DFT results

Y6BSe5 in No. 12 was studied in r²SCAN, where its volume equals 23 Å³ per atom.

Within r²SCAN, Cr4InNiS8 in No. 216 is found to have a quadrupole coupling size (In) of 43.3 MHz, a highest NQR line (In) of 7.21 MHz, a field gradient Vzz (Cr) of -0.56 ×10²¹ V/m², a field gradient's asymmetry (Cr) of 0.43, a quadrupole coupling size (Cr) of 2.03 MHz and a highest NQR line (Cr) of 1.04 MHz.

Within r²SCAN, GaPtYb in No. 62 is found to have an elastic constant (C44) of 50.9 GPa, an elastic constant (C55) of 27.4 GPa and an elastic constant (C66) of 19.6 GPa.

Within r²SCAN, Ba2ScTeO6 in Fm-3m is found to have a reflectance (450 nm) of 14 %, a reflectance (550 nm) of 11 %, a reflectance (633 nm) of 9 % and a reflectance (650 nm) of 9 %.

SrThCu2Si2 in P-3m1 was studied in r²SCAN, where its calculated band gap equals 0.0 eV.

IrRhCaGe2 in No. 119 was studied in r²SCAN, where its bulk modulus equals 121 GPa.

Within r²SCAN, SnAuLi2 in No. 216 is found to have a mean Bader basin volume (Li) of 3.7 Å³, a mean Bader basin volume (Au) of 32.1 Å³ and a mean Bader basin volume (Sn) of 28.4 Å³.

Within r2SCAN+rVV10, ZnMn2O8 in P-3 is found to have a gap slope with pressure of -63.1 meV/GPa, a calculated gap slope with log volume of 1.56 eV, a calculated least direct gap slope with log volume of 1.43 eV and a hydrostatic bulk modulus of 24.8 GPa.

Within r²SCAN, AlMoRu2 in No. 123 is found to have a unscreened plasma energy of free electrons of 5.73 eV, a least unscreened plasma energy over polarisations of 3.11 eV, a sunlight absorbed by an opaque piece of 41 %, a daylight through a 10 nm film of 15 %, a width of hyperbolic range of 0.26 eV and a mean interband ε2 from 800 to 2500 nm of 16.

CaPF7 in No. 2 was studied in r2SCAN shifted to the HSE06 gap, where its refractive index at long wavelengths equals 1.42, its electronic permittivity equals 2.01, its refractive index at 589 nm equals 1.42, its birefringence at long wavelengths equals 0.016, its birefringence at 589 nm equals 0.017 and its Abbe number equals 130.

Tl2Fe(SO4)2·6H2O Tutton salt was studied in r2SCAN+U, where its volume equals 11 Å³ per atom.

Within r²SCAN, InPt2Mg2 in No. 71 is found to have an interband ε2 (0.5 eV) of 60, an interband ε2 (0.75 eV) of 29, an interband ε2 (1 eV) of 12, an interband ε2 (1.25 eV) of 7.1, an interband ε2 (1.5 eV) of 4.7 and an interband ε2 (2 eV) of 4.8.

Within r²SCAN, Al2Pt7CaBa2 in No. 166 is found to have a calculated band gap with spin-orbit coupling of 0.00 eV.

Within r²SCAN, In2IrSc8 in No. 71 is found to have an elastic constant (C11) of 140 GPa, an elastic constant (C12) of 43.5 GPa, an elastic constant (C13) of 36.9 GPa, an elastic constant (C22) of 131 GPa, an elastic constant (C23) of 48.3 GPa and an elastic constant (C33) of 125 GPa.

Within r2SCAN+U+rVV10, NiTeO4 in No. 10 is found to have a largest spin moment within a sphere of 1.69 μB.

Ti2MnS4 in No. 160 was studied in r²SCAN, where its electrons per atom (filled shells, Mn 3d) equals 5.3, its band centre from the Fermi level (filled shells, Mn 3d) equals -3.52 eV, its electrons per atom (filled shells, Ti 3d) equals 2.7, its band centre from the Fermi level (filled shells, Ti 3d) equals -2.86 eV, its electrons per atom (filled shells, S 3p) equals 4.8 and its band centre from the Fermi level (filled shells, S 3p) equals -4.05 eV.

valentinite (Sb2O3) was studied in r²SCAN, where its shear modulus equals 24.6 GPa, its Young's modulus equals 54.9 GPa, its Poisson ratio equals 0.12, its density equals 5.66 g/cm³, its hydrostatic bulk modulus equals 21.6 GPa and its universal anisotropy index equals 1.4. Experiment gives it a density of 5.67 g/cm³ (valentinite, listed as specific gravity) and a bulk modulus of 40 GPa (orthorhombic beta (valentinite), powder, 300 K, synchrotron XRD in diamond anvil cell).

Within r2SCAN+rVV10, Pu2HgCsCl8 in No. 10 is found to have a magnetic moment of 0.0 μB per atom.

Bi3Ca7N2 in No. 139 was studied in r2SCAN+rVV10, where its states at Fermi level with spin-orbit coupling equals 0.25 per eV per atom.

Within r2SCAN+U, Fe4GeO8 in C2/m is found to have a mean Bader basin volume (Fe) of 8.5 Å³, a mean Bader basin volume (Ge) of 6.4 Å³ and a mean Bader basin volume (O) of 13.3 Å³.

RhPd2Ga8 in C2/m was studied in r²SCAN, where its elastic constant (C44) equals 33.1 GPa, its elastic constant (C55) equals 30.4 GPa, its elastic constant (C66) equals 28.3 GPa, its elastic constant (C15) equals -18.9 GPa, its elastic constant (C25) equals -1.6 GPa and its elastic constant (C35) equals -14.0 GPa.

Tl3Ho2ScSe6 in C2/m was studied in HSE06 (remark: 4f levels left out), where its calculated band gap equals 1.5 eV.

Within r2SCAN + SOC, antiperovskite Fe3SnN in Pm-3m is found to have an orbital moments (spins along a, Fe) of 0.042 μB, an orbital moments (spins along a, Sn) of -0.003 μB and an orbital moments (spins along a, N) of 0.004 μB.

Within r2SCAN shifted to the HSE06 gap, Cs2PdS2O8 in No. 2 is found to have a refractive index at long wavelengths of 1.62, an electronic permittivity of 2.64, a refractive index at 589 nm of 1.65, a birefringence at long wavelengths of 0.130, a birefringence at 589 nm of 0.160 and a Abbe number of 29.

Within r²SCAN, Mg4YBa3 in No. 123 is found to have a field gradient Vzz (Y) of 6.04 ×10²¹ V/m² and a field gradient's asymmetry (Y) of 0.00.

Cu2O in No. 74 was studied in r²SCAN, where its elastic constant (C44) equals 5.4 GPa, its elastic constant (C55) equals 4.3 GPa and its elastic constant (C66) equals 26.4 GPa.

Within r²SCAN, InBi2LiO6 in No. 146 is found to have a distance to the next valence band of 1.30 eV.

K2TcI6 in P21/c was studied in r2SCAN+rVV10, where its gap slope with pressure equals -84.8 meV/GPa, its calculated gap slope with log volume equals 1.22 eV, its calculated least direct gap slope with log volume equals 1.01 eV, its log moment slope with log volume equals 0.16 and its hydrostatic bulk modulus equals 14.4 GPa.

Within r2SCAN shifted to the HSE06 gap, Y6Sr7SeF30 in No. 148 is found to have a refractive index at long wavelengths of 1.62, an electronic permittivity of 2.62, a refractive index at 589 nm of 1.64, a birefringence at long wavelengths of 0.005, a birefringence at 589 nm of 0.005 and a Abbe number of 58.

Within r²SCAN, TiScC2 in No. 194 is found to have a volume of 11 Å³ per atom.

Within r²SCAN, recoil-free γ-ray resonance absorption by neptunium-237 in Pd6MgNp in No. 123 is found to have an isomer shift against NpAl2 (Np) of -27 mm/s.

Within r²SCAN, NbNiAl in Amm2 is found to have a magnetisation of 0.18 T and a spin polarisation at Fermi level of 0.0 %.